{"compound": "Na₂ThPbSeS₃", "space_group": "Pm, monoclinic", "method": "r2SCAN+SOC", "calculated smallest direct gap [eV]": 2.242}
{"compound": "Cu₂AlBSe₄", "space_group": "I-4, tetragonal", "system": "uniaxial strain ε = -1.5% along [001]", "method": "GW (G0W0@r2SCAN)", "calculated smallest direct gap [eV]": 2.230}
{"compound": "VIrGe", "space_group": "F-43m, cubic", "method": "hybrid DFT (HSE06)", "calculated smallest direct gap [eV]": 1.934, "hole mass (harmonic mean over directions) [m_e]": 0.702, "shear modulus (Hill average) [GPa]": 81.08, "Young's modulus (Hill average) [GPa]": 216.0, "elastic constant C11 [GPa]": 296.8, "elastic constant C12 [GPa]": 172.8}
{"compound": "NaLa2AgTe4", "space_group": "P2/m", "method": "B3LYP", "calculated smallest direct gap [eV]": 2.625}
{"compound": "SnHfSi2O8", "space_group": "Cmm2", "system": "on the lattice of SnGeSi2O8", "method": "hybrid DFT (HSE06)", "calculated smallest direct gap [eV]": 5.317}
{"compound": "Bi2Te2O7", "space_group": "C2/m", "system": "+2% uniaxial strain along [100], other dimensions held", "method": "DSH", "calculated smallest direct gap [eV]": 5.030}
{"compound": "Sc₅GaN₆", "space_group": "P2/m, monoclinic", "method": "HSE12", "calculated smallest direct gap [eV]": 1.698}
{"compound": "ferroelectric orthorhombic ZrO₂", "method": "ωB97X", "calculated smallest direct gap [eV]": 10.90, "experimental value": "ZrO2 (monoclinic, P21/c): smallest direct gap 5.3 eV (electron energy loss spectroscopy)"}
{"compound": "SnS₂", "space_group": "Pnnm, orthorhombic", "method": "hybrid DFT (HSE06)", "calculated smallest direct gap [eV]": 1.084, "experimental value": "SnS2 (CdI2 type, P-3m1): smallest direct gap 2.88 eV (single crystal, forbidden direct transitions, optical absorption)"}
{"compound": "ordered Sc₀.₆₂₅Al₀.₃₇₅N", "space_group": "Pmmm, orthorhombic", "method": "r2SCAN0", "calculated smallest direct gap [eV]": 2.499}
{"compound": "RbTaF₆", "space_group": "Fm-3m, cubic", "system": "uniaxial strain ε = -1% along [001]", "method": "SG4", "calculated smallest direct gap [eV]": 6.553}
{"compound": "herzenbergite (SnS)", "system": "(010) in-plane biaxial strain of -1.2%", "method": "hybrid DFT (HSE06)", "calculated smallest direct gap [eV]": 1.604, "experimental value": "unstrained SnS (alpha-SnS, orthorhombic Pnma): smallest direct gap 1.3 eV (single crystal, 300 K, spectroscopic ellipsometry)"}